Simulation summary

compound, space group, system, functional, remark, result, measured
HfCoNiSi2, "Cccm, no. 66", +1.2% equibiaxial strain in (001), r2SCAN, -, longest distance from Ni to its first shell of neighbours 2.261 Å; strain normal to the (001) plane -0.750 %, -
Cd5S4Se, "I4/m, no. 87", -2% axial strain in the [001] direction, PBEsol, -, volume 19.9 Å³ per atom, -
alpha-elemental nitrogen, "Pa-3, no. 205", applied [001]–[110] shear of +2.25%, r2SCAN+D3(BJ), doubtful, hole mass (harmonic mean over directions) 8.237 m_e, -
In3Ga2As2Sb3, "C2, no. 5", -, r2SCAN, -, mean distance from the As site to its 4 nearest neighbours 2.610 Å, -
Ta2NbGe2, "P4/mbm, no. 127", -, rev-vdW-DF2, -, density of states within about 0.2 eV of the Fermi level 0.612 states/eV per atom, -
tetra-auricupride (AuCu), -, "uniaxial [110] strain of +1.6%, laterally clamped", vdW-DF3-opt2, doubtful, mean Fermi velocity 9.600 10⁵ m/s, -
CoCuAl, "Imma, no. 74", -, r2SCAN, -, net magnetic moment 0.38 μB per atom, -
Co9InSn2, "P-3m1, no. 164", -, r2SCAN, -, net magnetic moment 1.15 μB per atom, -
CrGaBr2F, "P4/mmm, no. 123", spins antiparallel between neighbouring (001) planes, r2SCAN, -, calculated band gap 0.00 eV, -
Li4Pd2GaAl, P-6m2, -, PBEsol, -, volume 15.7 Å³ per atom, -
Ba2ZrGeO6, "P4/mmm, no. 123", -, HSE06, -, calculated band gap 4.52 eV, -
RbKNaCuF6, "F-43m, no. 216", -, HSEsol, -, net magnetic moment 0.20 μB per atom, -
C28H16N2, C2/c, -, rVV10, -, volume 10.0 Å³ per atom, "volume 10.38 Å³/atom (190 K, diffraction)"
YTiBr6, "Fm-3m, no. 225", -, SCAN+rVV10, -, calculated band gap 0.00 eV, -
C18H10Cl2, "P-1, no. 2", under 2 GPa pressure, DD-PBE0, -, calculated band gap 2.19 eV, -
RbBrI6, "R-3m, no. 166", -, DD-RSH-CAM, -, calculated band gap 2.17 eV, -